Calculated properties

According to DFT-HSE06, NiCoPdPt3Ge6 in Pm has a cell volume per atom of 14.7 A^3/atom.

According to DFT-PBEsol, CdAgScP2 in P3m1 has a cell volume per atom of 18.7 A^3/atom.

At the PET-OMAD-S (machine-learned potential) level, In2Au4BiSb in Amm2 (2 + 2 superlattice) shows a cell volume per atom of 21.7 A^3/atom.

According to DFT-PBEsol, palladium in Im-3m has a cell volume per atom of 14.7 A^3/atom. As measured, Pd (Fm-3m) has a volume of 14.75 Å³/atom (diffraction).

At the DFT-r2SCAN level, rutile SnO2 in P42/mnm shows a cell volume per atom of 12.1 A^3/atom. Experimentally, it has a volume of 11.92 Å³/atom (diffraction).

At the MACE-MPA-0 (machine-learned potential) level, Ni2Al in I4/mcm shows a cell volume per atom of 12.3 A^3/atom.

At the optPBE-vdW level, WMoBC2 in Imm2 (superlattice period 1 + 1) shows a cell volume per atom of 9.5 A^3/atom.

At the DFT-PBEsol level, Zn2STe in I-42d shows a cell volume per atom of 23.2 A^3/atom.

According to DFT-HSE06, ZrCd6 in Fm-3m has a cell volume per atom of 24.4 A^3/atom.

At the DFT-PBEsol level, MnSe in P63/mmc (remark: not the ground state) shows a cell volume per atom of 17.3 A^3/atom. When MnSe (P63mc) is measured, the volume is 24.70 Å³/atom (diffraction).

At the DFT-r2SCAN level, HfRbCsF4Br2 in P2/m (superlattice period 2 + 2) shows a cell volume per atom of 26.7 A^3/atom.

According to DFT-PBEsol, InZrHfN in P2/c (superlattice period 2 + 2) has a cell volume per atom of 16.7 A^3/atom.

According to DFT-PBEsol, ordered ScTe0.5Se0.5 in R3m has a cell volume per atom of 21.8 A^3/atom.

According to PET-OMat-S (machine-learned potential), Au5Cr in Cmmm has a cell volume per atom of 17.5 A^3/atom.

At the PET-OMat-S (machine-learned potential) level, Al2CuLiSe4 in I-4 shows a cell volume per atom of 22.8 A^3/atom.

At the SOGGA11 level, Zr4Co3Ga in P4/mmm shows a cell volume per atom of 17.3 A^3/atom.